DFT results

r2SCAN+SOC gives Nb7ReRh8 in C2/m (far pair) a DOS within ~0.4 eV of EF of 0.727 states/eV per atom. MS-B86bl predicts that Al-site Sn (site 1 of 3) in WAl5 in P6322 (1 in 30) has a DOS within ~0.4 eV of EF of 0.214 states/eV per atom. HISS predicts that Mg4In2N in I41/amd has a DOS within ~0.4 eV of EF of 0.126 states/eV per atom. DFT (PBEsol) predicts that Sn-site Sb in Ti5Sn3 in P63/mcm (1 in 12) has a DOS within ~0.4 eV of EF of 0.938 states/eV per atom. WC gives V3Ni5 in Pbam a DOS within ~0.4 eV of EF of 1.050 states/eV per atom. DFT (PBEsol) predicts that Zr2FeAl3 in R-3m has a DOS within ~0.4 eV of EF of 0.948 states/eV per atom, a degree of spin polarisation around EF of -8.03 % and a maximum atom-resolved spin moment of 1.756 μB. HSE06+D3(BJ) predicts that NbSn2S4Se2 in C2/m has a DOS within ~0.4 eV of EF of 0.183 states/eV per atom. LAK predicts that CrWB2 in I41md has a DOS within ~0.4 eV of EF of 0.436 states/eV per atom. BEEF-vdW predicts that a neutral O vacancy (site 2 of 2) in Zr2O in P-31m (27-atom cell) (remark: doubtful: the average over energy may be far from the value at the Fermi level itself, and can even change the other way) has a DOS within ~0.4 eV of EF of 0.549 states/eV per atom. DFT (PBEsol) gives Ni4Al in C2/m a DOS within ~0.4 eV of EF of 1.308 states/eV per atom. HSE12 gives Ca substituting for La in MgLa2Si2 in P4/mbm (1 in 12) a DOS within ~0.4 eV of EF of 0.277 states/eV per atom. r2SCAN+rVV10 gives the neutral Al vacancy in CaMgZn2Al in I-4m2 (25-atom cell) a DOS within ~0.4 eV of EF of 0.464 states/eV per atom. hybrid DFT (HSE06) gives neutral antisite Te on the Pd sublattice in Pd3Te8 in R-3 (33-atom cell) a DOS within ~0.4 eV of EF of 0.443 states/eV per atom. rSCAN predicts that a substitutional Ti atom (14-fold site) in tungsten in Pm-3n (3.12% Ti) has a DOS within ~0.4 eV of EF of 0.417 states/eV per atom. vdW-DF2 gives Y8CoAgAu in Cm a DOS within ~0.4 eV of EF of 1.012 states/eV per atom. DFT (PBEsol) gives P-site S in PdWP2 in P63/mmc (1 in 16) a DOS within ~0.4 eV of EF of 0.290 states/eV per atom. DFT (LDA) predicts that a neutral interstitial H atom in Sc2Pt9Zn in P4/mmm (24-atom cell) has a DOS within ~0.4 eV of EF of 0.623 states/eV per atom. r2SCAN+SOC predicts that Sn-site Na in Cr3Si-type Mo3Sn (1 in 8) has a DOS within ~0.4 eV of EF of 0.538 states/eV per atom. SOGGA predicts that As-site P in Hf2Ni9As in P4/mmm (1 in 4) has a DOS within ~0.4 eV of EF of 0.446 states/eV per atom. r2SCAN+rVV10 predicts that a neutral interstitial O atom in RuRh4 in C2/m (30-atom cell) has a DOS within ~0.4 eV of EF of 1.114 states/eV per atom. hybrid DFT (HSE06) predicts that C-site B (site 6 of 6) in Sn2Si5C6Ge in R3m (5.56% B) has a DOS within ~0.4 eV of EF of 0.046 states/eV per atom. DFT (r2SCAN) predicts that neutral antisite Ti on the Nb sublattice in Ti5NbC3N3 in P3m1 (48-atom cell) has a DOS within ~0.4 eV of EF of 0.330 states/eV per atom. DFT (r2SCAN) gives the neutral Au vacancy (site 4 of 5) in Au12Ag3Cu in P4/mmm (32-atom cell) a DOS within ~0.4 eV of EF of 0.284 states/eV per atom. DFT (r2SCAN) predicts that La2ScPd4Si3 in P-4m2 has a DOS within ~0.4 eV of EF of 0.603 states/eV per atom. r2SCAN+SOC gives Y8SbAs3Te4 in R-3m a DOS within ~0.4 eV of EF of 0.363 states/eV per atom. DFT (PBEsol) gives C-site S in TiNb3CN3 in Pm-3m (1 in 4) a DOS within ~0.4 eV of EF of 0.415 states/eV per atom. hybrid DFT (HSE06) predicts that neutral antisite La on the Ir sublattice in SrLaIr in P3m1 (27-atom cell) has a DOS within ~0.4 eV of EF of 0.574 states/eV per atom. DFT (PBEsol) predicts that Rh3Ni4 in I4/mmm has a DOS within ~0.4 eV of EF of 1.628 states/eV per atom, a degree of spin polarisation around EF of -21.98 % and a maximum atom-resolved spin moment of 0.675 μB. DFT (PBEsol) predicts that CaCo2As2 in Cmme has a DOS within ~0.4 eV of EF of 0.704 states/eV per atom, a degree of spin polarisation around EF of 5.81 % and a maximum atom-resolved spin moment of 0.521 μB. Measurements on CaCo2As2 (I4/mmm) find an ordered moment of 0.37 μB (for Co, 10 K, saturation magnetisation). hybrid DFT (HSE06) gives Zr12Ni4Si11Ge in P1 a DOS within ~0.4 eV of EF of 0.356 states/eV per atom. revTPSS gives Sc substituting for Yb in Yb3PbO in Pm-3m (4.17% Sc) (remark: doubtful) a DOS within ~0.4 eV of EF of 0.131 states/eV per atom. DFT (r2SCAN) predicts that O-site N in Y4O in Pm-3m (1 in 8) has a DOS within ~0.4 eV of EF of 1.194 states/eV per atom.